Calculated properties

In experiments on MgZn3O4 (alloy, P63mc), the band gap is 3.83 eV (film, optical absorption). PBE0@PBE predicts that MgZn3O4 [Amm2, no. 38] has a calculated band gap of 3.9 eV.
TPSS predicts that ZrSiC2 [R3m, no. 160] has a calculated band gap of 1.0 eV.
Experiment gives unstrained CuInSe2 (chalcopyrite, I-42d) a band gap of 1.02 eV (approximate). TASK gives chalcopyrite copper indium selenide (+2.4% biaxial strain in the (100) plane, other dimensions held) a calculated band gap of 0.3 eV.
GGA-PBE predicts that Pd2GeSi [P21/m, no. 11] (+1.5% uniaxial strain along [010]) has a calculated band gap of 0.0 eV.